When unstrained SiO2 (P42/mnm) is measured, the optical gap is 8.75 eV (single crystal, 290 K, optical absorption threshold). According to HSE06, orthorhombic tridymite (SiO2) (space group C2221) (+2% biaxial strain in the (001) plane) has a calculated min. direct gap of 7.216 eV.